SiO2 (silica), (001)-cut slab, thickness ≈ 9 Å, Se substituted for the outermost O | GGA-PBEsol | calculated smallest direct gap 2.430 eV
GaAlN2 (11-20) [P3m1, No. 156], 7.9-Å-thick slab | HSE06@PBE | calculated band gap 3.3 eV
Pb3SnO4 [Pm] | PBE+D3(BJ) | mean spacing of the layers 5.800 Å
InGa2PAs2 (11-20) [P3m1, No. 156], 6.1-Å-thick slab | PW91 | calculated band gap 0.4 eV
InGaZnO4 (IGZO) [R3m, No. 160], neutral oxygen monovacancy (next to 3 In and 1 Zn), 28-atom host supercell | LDA | calculated widest gap near the Fermi level 0.763 eV | calculated gap between filled and empty levels 0.763 eV [experiment: undoped InGaZnO4 (phase not stated): band gap = 3.4 eV]
IrCoGeSi (001) [P21, No. 4], 9.6-Å-thick slab | optB88-vdW (remark: doubtful: it includes the strain energy of another functional's geometry) | surface energy 1.5 J/m2
Pb2SeTe (11-20) [R-3m, No. 166], 4.4-Å-thick slab | GGA-PBEsol | ionization potential 4.8 eV
Ag [R-3m], (0001) surface, 21.0 Å film | GGA-PBE (remark: doubtful: it includes the strain energy of another functional's geometry) | surface energy 0.7 J/m2 [experiment: Ag (Fm-3m): mean surface energy = 1.1 J/m² (solid-vapour, at the melting point)]
wurtzite indium phosphide (11-20), 8.4-Å-thick slab | HSE06@PBE | calculated band gap 2.1 eV [experiment: InP (P63mc): band gap = 1.42 eV (nanostructure, 300 K, photoluminescence)]
Pb2CdS2Se [P-3m1], (10-10) surface, 10.7 Å film | SevenNet-0 (machine-learned potential) | surface energy 0.3 J/m2
WTe2 (tungsten ditelluride) [Pmn21, No. 31], atomically thin sheet, 2 layers thick | r²SCAN+rVV10 | work function 4.7 eV [experiment: WTe2 (Pmn21): work function = 4.9 eV ((001) face, laser ARPES)]
Ge2STe (010) [Cm, No. 8], 4.0-Å-thick slab | GGA-PBEsol (remark: doubtful: it includes the strain energy of another functional's geometry) | surface energy 0.3 J/m2
RhB [P63/mmc], (10-10) surface, 8.7 Å film | r²SCAN | density of states within about 0.2 eV of the Fermi level 0.195 states/eV per atom
TaMoSe3Te [P3m1], Sb substituting for Te, 1 in 4 | GGA-PBE (remark: doubtful: it includes the strain energy of another functional's geometry) | substitution energy 0.7 eV
ZrTaC2 [R-3m, No. 166], boron substituting for carbon, substituted fraction x = 1/14 | GGA-PBEsol | density of states within about 0.4 eV of the Fermi level 0.280 states/eV per atom
Mg2GeO4 (magnesium orthogermanate) [Imma, No. 74], neutral magnesium monovacancy (site 1 of 3), 28-atom host supercell | GGA-PBEsol | net spin moment of the cell 2 μB | largest spin moment on one atom 0.257 μB